Computed values

According to r2SCAN+D3(BJ), In6Al4As8SbP [P1] has a computed band gap of 0.9 eV.
According to r2SCAN+D3(BJ), a 2D sheet of MgZnAsCl [P3m1] (3 layers) has a computed band gap of 0.0 eV.
According to r²SCAN, a 2D sheet of ε-InSe (2 layers) has a computed band gap of 1.4 eV. In the lab, InSe (P-6m2) shows an optical gap of 1.9 eV (film, 2 layers, 300 K, photoluminescence).
According to HSE06@PBE, aluminum indium tungsten oxide (Al3In3WO12) [R3] has a computed band gap of 4.2 eV.
At the PBE+D3(BJ) level, tungsten molybdenum vanadium oxide (WMo2VO8) [Cm] shows a computed band gap of 0.0 eV.
According to LDA, a thin film exposing the (110) face of Fe-Rh compound FeRh (about 10 Å thick) has a computed band gap of 0.0 eV.
According to PBE+D3, a sheet of alpha-SnO [P4/nmm] (3 layers) has a computed band gap of 0.7 eV. As measured, SnO (P4/nmm) has an optical gap of 4.2 eV (nanostructure, 1 layer, electron energy-loss onset).
At the HSE06@PBE level, perovskite MgGeO3 (001) (5.0 Å film) shows a computed band gap of 3.9 eV. In experiments on bulk MgGeO3 (Pbca), the optical gap is 5.68 eV (polycrystal, 295 K, diffuse reflectance).
At the GGA-PBEsol level, a thin film exposing the (11-20) face of Au-Pd-Sn compound AuPdSn2 (about 8 Å thick, with Ag for the outermost Sn) shows a computed band gap of 0.0 eV.
At the revPBE level, the (11-20) facet of magnesium mercury zinc sulfide (MgHgZnS3) [P3m1] (6.0 Å film) shows a computed band gap of 2.1 eV.
According to PBE0@PBE, zinc-blende AlP [F-43m] has a computed band gap of 2.9 eV. In the lab, AlP (F-43m) shows a band gap of 2.5 eV (300 K).
According to GW (G0W0 from PBE), LiSbSeS [Pm] (remark: doubtful: the step to a band edge, which was taken from another method's bands, may not hold here) has a computed band gap of 0.4 eV.
According to HSE03, titanium sulfide (TiS2) [Pca21] has a computed band gap of 0.9 eV. In experiments on TiS2 (P-3m1), the band gap is 0.2 eV (approximate, degenerate semiconductor).
According to optB88-vdW, the (010) facet of molybdenum iron phosphide (MoFeP) [Pnma] (5.5 Å film) (remark: doubtful) has a computed band gap of 0.0 eV.
According to GGA-PBEsol, silver bismuth molybdenum oxide (AgBiMo2O8) [I-4] has a computed band gap of 2.0 eV.
According to GGA-PBE, ordered InSe0.5S0.5 (100) [Pmn21] (4.1 Å film) has a computed band gap of 1.2 eV.
According to r²SCAN, zinc blende InSb (110) [F-43m] (6.9 Å film) has a computed band gap of 0.4 eV. Measurements on bulk InSb (sphalerite, F-43m) find a band gap of 0.18 eV (at Γ).
According to HSE, MgGeP2 (010) [Pna21] (8.2 Å film) has a computed band gap of 2.2 eV. As measured, bulk MgGeP2 (sphalerite, F-43m) has a band gap of 2.0 eV.
At the LDA level, ordered TiSi0.5Ge0.5 [Pmn21] shows a computed band gap of 0.0 eV.
At the HSE06@PBE level, ordered PbSe0.5Te0.5 (110) [P4mm] (6.3 Å film) shows a computed band gap of 1.5 eV. Measurements on bulk PbSe0.5Te0.5 (alloy, Fm-3m) find a band gap of 0.3 eV (300 K, optical gap).
At the PBE+D3(BJ) level, a 2D sheet of TaWS3Se [C2/m] (2 layers) shows a computed band gap of 0.0 eV.
According to optB88-vdW, MgLaAuAl [F-43m] has a computed band gap of 0.0 eV.
According to LDA, the (010) surface of NiCu5 [C2/m] (3.8 Å film) has a computed band gap of 0.0 eV.
At the HSE06@PBE level, 3C-SiC (110) [F-43m] (10.8 Å film, hydrogen-capped) shows a computed band gap of 2.8 eV. Experimentally, bulk SiC (3C, F-43m) has a band gap of 2.36 eV (298 K).